Calculated properties

Q: What does r2SCAN give for Nb5B3C (space group No. 63)?
A: The heat of formation is -0.68 eV/atom.

Task: estimate the r2SCAN result for NaLiO (space group P63/mmc).
Answer: heat of formation -1.61 eV/atom

Task: estimate the r2SCAN result for MgIr4Al3 (space group No. 65).
Answer: heat of formation -0.95 eV/atom

Q: What does r2SCAN give for Zr3Cu4Ge2 (space group No. 189)?
A: The heat of formation is -0.53 eV/atom.

Task: estimate the r2SCAN result for Nd6Ti8O25 (space group No. 2).
Answer: heat of formation -3.51 eV/atom

Q: What does r2SCAN give for CaMg5SbAs3 (space group No. 156)?
A: The heat of formation is -0.86 eV/atom.

Q: What does r2SCAN give for SrZn2As2 (space group No. 164)?
A: The heat of formation is -0.81 eV/atom.

Task: estimate the r2SCAN result for NbRhSi (space group Pnma).
Answer: heat of formation -0.93 eV/atom

Task: estimate the r2SCAN result for Rh3Be2 (space group No. 139).
Answer: heat of formation -0.49 eV/atom

Q: What does r2SCAN give for TlSbF6 (space group R-3)?
A: The heat of formation is -2.48 eV/atom.

Task: estimate the optB86b-vdW result for Bi2InAlS5 (space group No. 156).
Answer: heat of formation -0.53 eV/atom

Q: What does PBEsol give for Rb2KTbF6 (space group No. 146)?
A: The heat of formation is -3.31 eV/atom.

Task: estimate the r2SCAN result for TlBH4 (space group No. 63).
Answer: heat of formation -0.08 eV/atom

In the lab, NaTe3 (P-3c1) shows a formation enthalpy of -50.3 kcal/mol (298 K).
Task: estimate the r²SCAN+rVV10 result for NaTe3 (space group No. 129).
Answer: heat of formation -0.39 eV/atom

Task: estimate the PBEsol result for Na8S3 (space group R-3m).
Answer: heat of formation -0.83 eV/atom

Task: estimate the r2SCAN result for Ba2CuSe (space group No. 156).
Answer: heat of formation -1.16 eV/atom

Task: estimate the r²SCANh result for RbTaOCl4 (space group No. 75).
Answer: heat of formation -2.13 eV/atom

Task: estimate the r2SCAN result for ZrMoP (space group No. 189).
Answer: heat of formation -1.07 eV/atom

Q: What does r2SCAN give for Cs3AuO (space group No. 194)?
A: The heat of formation is -0.85 eV/atom.

Task: estimate the r2SCAN result for ZrVAs (space group No. 139).
Answer: heat of formation -0.98 eV/atom

In the lab, CaCN2 (R-3m) shows a formation enthalpy of -351 kJ/mol (powder, 298 K, quoted from Barin's thermochemical tables).
Task: estimate the r2SCAN result for CaCN2 (space group R-3m).
Answer: heat of formation -1.03 eV/atom

Task: estimate the r2SCAN result for BaFe2Al9 (space group No. 191).
Answer: heat of formation -0.27 eV/atom

Q: What does r²SCAN+rVV10 give for antiperovskite Mg3BiN?
A: The heat of formation is -0.67 eV/atom.

Q: What does r2SCAN give for AcHO (space group No. 166)?
A: The heat of formation is -2.36 eV/atom.